SrCuGe (P6$_3$/mmc, hexagonal) by PET-MAD-S 1.6 (machine-learned potential) => formation energy -0.5 eV/atom
MgScPtAu (F$\bar{4}$3m, cubic), keeping the MgScPtCu lattice by optPBE-vdW => density of states within about 0.2 eV of the Fermi level 0.482 states/eV per atom, mean Fermi velocity 8.134 10⁵ m/s
ZrCu$_2$Sn (Fm$\bar{3}$m, cubic) by vdW-DF-C09 => bulk modulus 136 GPa
Sn$_3$SiO$_8$ (P3, trigonal) by GGA-PBEsol => formation energy -1.7 eV/atom
Cs$_2$NaIrCl$_6$ (Fm$\bar{3}$m, cubic) by MACE-MPA-0+D3(BJ) (machine-learned potential) => shear modulus (Hill average) 14.94 GPa, Young's modulus (Hill average) 37.42 GPa, elastic constant C11 46.08 GPa, elastic constant C12 14.80 GPa, elastic constant C44 14.48 GPa, highest zone-centre vibration of the computed cell 314.7 cm⁻¹
Li$_2$TlI$_3$ (P$\bar{4}$m2, tetragonal) by TASK => electron effective mass 0.55 m_e
BeCd3Te3Se (R3m) by r²SCAN => electron effective mass 0.13 m_e
zinc silicate-III (Pnma, orthorhombic), +0.5% biaxial strain parallel to (010) by GGA-PBEsol (remark: without LO-TO splitting) => highest zone-center phonon 997 cm-1
CsKAgSb (Ama2, orthorhombic) by r²SCAN => electron effective mass 0.69 m_e
SrPtNi (Imma, orthorhombic) by r2SCAN+rVV10 => volume 18 Å³/atom
Hf$_2$ZrS$_3$Se$_3$ (P3m1, trigonal) by HSE06+D3 => calculated smallest direct gap 1.701 eV
Ti3Mn (Immm), at 6 GPa by PET-OMAD-S (machine-learned potential) (remark: without LO-TO splitting) => highest zone-center phonon 308 cm-1
Sn$_3$P$_4$ (P$\bar{4}$3m, cubic) by LDA => bulk modulus 49 GPa
silver indium telluride (AgInTe$_2$) (C2/m, monoclinic) by HSE => density of states within about 0.4 eV of the Fermi level 0.346 states/eV per atom
rocksalt gallium(III) nitride, -1% biaxial strain parallel to (111) by GFN1-xTB (tight binding) => volume 11 Å³/atom [observed: unstrained GaN (P63mc): volume 11.52 Å³/atom (diffraction)]
MgZnHgO$_3$ (P2/m, monoclinic), ε_[001] = +2%, uniaxial by r²SCAN => static dielectric constant 14